formula	symmetry	case	method	remark	result	measured
B2 ZrRu	Pm-3m	-	rSCAN	-	DOS within ~0.2 eV of E_F 0.260 states/eV per atom; Fermi-surface average of v_F 6.671 10⁵ m/s; ħω_p (directional average) 4.767 eV; ⟨ρλ⟩ (orientational average) 17.40 10⁻¹⁶ Ω m²	-
CrSi2	P6422	-2.25% biaxial strain in the (0001) plane	DFT-HSE06	-	calculated smallest valence-to-conduction band gap at the same k-point 1.692 eV	unstrained CrSi2 (P6222): smallest direct gap 0.67 eV (optical absorption)
AlGaPN	Pm	-	HSE06@PBE	doubtful: the step to a band edge, which was taken from another method's bands, may not hold here	calculated E_gap 0.87 eV	-
ordered Sn0.75Ge0.25S0.25Se0.5Te0.25	-	atomically thin sheet	DFT-HSE06	-	calculated smallest valence-to-conduction band gap at the same k-point 1.402 eV	-
In2BN3	Cmc21	-	DFT-PBE	-	m_e* 0.18 m0	-
Mo2AlCu	Pmm2	at 8 GPa	DFT-PBEsol	-	volume 13.7 Å³ per atom	-
ordered Mg0.5Cd0.5O	R-3m, no. 166	-	HSE06@PBE	-	calculated E_gap 2.84 eV	-
MgCu2SiO4	P-3m1, no. 164	-	optB88-vdW	-	calculated E_gap 0.00 eV	-
Hf2BiKO6	Pmm2, no. 25	ε_[010] = -1.5%, uniaxial	SCAN	-	volume 13.8 Å³ per atom	-
MnCs4As2Cl12	R-3m, no. 166	ε_[1-100] = -0.75%, uniaxial	DFT-PBEsol	-	calculated E_gap 1.68 eV	-
tetragonal perovskite TiPbO3	-	+1.5% (001) biaxial strain	DFT-PBEsol	without LO-TO splitting	highest-frequency Γ mode without LO–TO splitting 616 cm^-1	unstrained TiPbO3 (tetragonal perovskite, P4mm): highest zone-centre phonon 626.8 cm⁻¹ (ceramic, 300 K, unpolarised Raman)
ordered MoS1.5Te0.5	Imm2, no. 44	pressure: 6 GPa	PBE+D3(BJ)	-	volume 17.5 Å³ per atom	-
B1-MoN	Fm-3m	-	DFT (LDA)	-	volume 9.8 Å³ per atom	MoN (P63mc): volume 10.01 Å³/atom (diffraction)
WSiC2	Cm, no. 8	ε_[100] = +1%, uniaxial	DFT-r2SCAN	-	maximum distance from C to its first-shell neighbors 2.179 Å; mean lateral strain ε_lat -0.276 %	-
ZrTiNbN3	I4mm	-1% biaxial strain in the (001) plane	DFT-PBE	-	a-axis lattice constant 3.105 Å; length of lattice vector c 13.40 Å; calculated density 7.043 g/cm³; ⟨d_NN⟩ 2.150 Å; minimum first-shell coordination distance d_min of Nb 2.143 Å; maximum distance from Nb to its first-shell neighbors 2.371 Å	-
rock-salt AlN	-	-	DFT (LDA)	-	average high-frequency dielectric constant 5.048	AlN (P63mc): electronic permittivity 4.6